Compound & Symmetry & Method & Result & experiment \\
\hline
LiO$_{2}$ & Cccm, #66 & DFT-HSE06 & theoretical least direct gap 2.80 eV & - \\
corundum-type Cr$_{2}$O$_{3}$ & - & DFT-HSE06 & theoretical least direct gap 4.56 eV & Cr2O3 (corundum, R-3c): smallest direct gap = 3.2 eV (film, 300 K, UV-Vis-IR absorption) \\
rhombohedral Al$_{4}$C$_{3}$ & - & DFT-HSE06 & theoretical least direct gap 2.90 eV; density 2.99 g/cm³; energy above competing phases -177 meV/atom & density = 2.99 g/cm³ (theoretical density) \\
MnGaO$_{3}$ & Pmma, #51 & DFT-r2SCAN & theoretical least direct gap 1.86 eV & - \\
Al$_{2}$Si$_{2}$O$_{7}$ & C2/c, #15 & DFT-HSE06 & theoretical least direct gap 7.19 eV & - \\
Ag$_{9}$Si$_{2}$O$_{8}$(NO$_{3}$) & P1, #1 & DFT-HSE06 & theoretical least direct gap 1.63 eV & - \\
orthorhombic GeS & - & DFT-HSE06 & theoretical least direct gap 1.71 eV & smallest direct gap = 1.6 eV (single crystal, room-temperature absorption) \\
CaBi2O4 & C2/c & r²SCANh & theoretical least direct gap 3.78 eV; theoretical band gap with spin-orbit coupling 3.61 eV; density 7.03 g/cm³; energy above competing phases -16 meV/atom & - \\
LaBiO3 & R-3 & DFT-HSE06 & theoretical least direct gap 4.37 eV; theoretical band gap with spin-orbit coupling 4.22 eV; density 7.45 g/cm³; energy above competing phases 91 meV/atom & - \\
Tl$_{2}$Hg$_{4}$AlBr$_{4}$Cl$_{5}$ & P1, #1 & HSEsol & theoretical least direct gap 3.86 eV; theoretical band gap with spin-orbit coupling 3.70 eV; density 5.47 g/cm³; energy above competing phases 31 meV/atom & - \\
Sn$_{3}$Si$_{2}$O(PO$_{4}$)$_{6}$ & R$\bar{3}$, #148 & DFT-r2SCAN & theoretical least direct gap 5.01 eV & - \\
ZnWN$_{2}$ & P6$_{3}$mc, #186 & DFT-HSE06 & theoretical least direct gap 1.88 eV; density 10.97 g/cm³; energy above competing phases 6 meV/atom & - \\
α-Y$_{2}$Si$_{2}$O$_{7}$ & - & DFT-HSE06 & theoretical least direct gap 6.68 eV; theoretical band gap with spin-orbit coupling 6.54 eV & - \\
TlGeTe$_{2}$ & P2$_{1}$/c, #14 & r²SCAN+rVV10 & theoretical least direct gap 0.87 eV & - \\
LiZrPdIn & F$\bar{4}$3m, #216 & DFT-HSE06 & theoretical least direct gap 1.44 eV; density 7.74 g/cm³; energy above competing phases -72 meV/atom & - \\
CoTiTa2O8 & C2/m & r²SCAN+U & theoretical least direct gap 2.44 eV; theoretical band gap with spin-orbit coupling 2.30 eV & - \\
TlPb$_{6}$BiNiSi$_{6}$O$_{21}$ & P$\bar{1}$, #2 & DFT-HSE06 & theoretical least direct gap 4.07 eV & - \\
K3Pb5ThF17 & P1, #1 & DFT-HSE06 & theoretical least direct gap 5.63 eV & - \\
NaYCd$_{2}$S$_{4}$ & P$\bar{3}$m1, #164 & DFT-HSE06 & theoretical least direct gap 2.88 eV & - \\
PbBiZrNbO7 & P41 & r²SCANh & theoretical least direct gap 3.64 eV; theoretical band gap with spin-orbit coupling 3.44 eV; density 7.45 g/cm³; energy above competing phases 28 meV/atom & - \\
Pb$_{2}$Pt$_{3}$O$_{8}$ & R$\bar{3}$m, #166 & DFT-HSE06 & theoretical least direct gap 2.28 eV & - \\
GaSeBr & Pnnm, #58 & HSE06+D3 & theoretical least direct gap 3.22 eV; theoretical band gap with spin-orbit coupling 3.11 eV; density 4.74 g/cm³; energy above competing phases 9 meV/atom & GaSeBr (phase not stated): density = 3.96 g/cm³ \\
Na$_{2}$LaSbS$_{4}$ & C2, #5 & DFT-HSE06 & theoretical least direct gap 2.01 eV & - \\
AgZn2InSe4 & I-4 & DFT-HSE06 & theoretical least direct gap 1.44 eV & - \\